DFT results

[revPBE+D3] CrCuO2 in R-3m, rhombohedral (remark: without LO-TO splitting): top optical phonon = 675 cm-1; vs observed: highest zone-centre phonon 702.7 cm⁻¹ (3-layer polytype, powder, Raman)
[r2SCAN+rVV10] monoclinic As2Zn: volume = 22.9 Å³/atom; vs observed: volume 23.29 Å³/atom (diffraction)
[BEEF-vdW] Co3Al2Si3O12 in Ia-3d (remark: in its own antiferromagnetic order): net moment = 0.00 μB/atom
[BLYP] LiNiPO4 in Pnma: volume = 10.4 Å³/atom; vs observed: volume 9.81 Å³/atom (diffraction)
[RPBE] B15Na in Imma, orthorhombic: volume = 8.1 Å³/atom; vs observed: volume 7.92 Å³/atom (diffraction)
[LAK] O5Sb2 in C2/c, monoclinic: energy of formation = -1.41 eV/atom; vs observed: formation enthalpy -971.9 kJ/mol (298 K)
[HSEsol] GGG (Ga5Gd3O12): calculated least direct gap = 5.23 eV; vs observed: band gap 5.7 eV (garnet, 298 K)
[PBEsol] GaLiS2 in Pna2_1, orthorhombic: energy of formation = -1.04 eV/atom
[r2SCANh] antifluorite ORb2: calculated least direct gap = 3.21 eV
[evGW0] Cs2Cd3Te4 in Ibam, on the r2SCAN+rVV10 structure: calculated band gap = 3.11 eV; vs observed: band gap 2.45 eV (single crystal, direct, undoped)
[HSE06] La3Si2 in P4/mbm, tetragonal: volume = 28.3 Å³/atom
[HSE06] ClNa3O4W in P4/nmm, tetragonal: lattice constant a = 7.528 Å, lattice constant c = 5.362 Å; vs observed: a = 7.518, c = 5.36 Å (293 K, diffraction)
[SCAN] ErSi in Cmcm, orthorhombic: volume = 20.5 Å³/atom; vs observed: volume 20.49 Å³/atom (diffraction)
[MS2] Mn2O4Si olivine: elastic constant C33 = 244 GPa, elastic constant C44 = 46.5 GPa, elastic constant C66 = 37.9 GPa
[MS2] Pb2MnO4 in P-421c: energy of formation = -1.50 eV/atom
[revPBE] Cs2F6KMn in Fm-3m, cubic: net moment = 0.40 μB/atom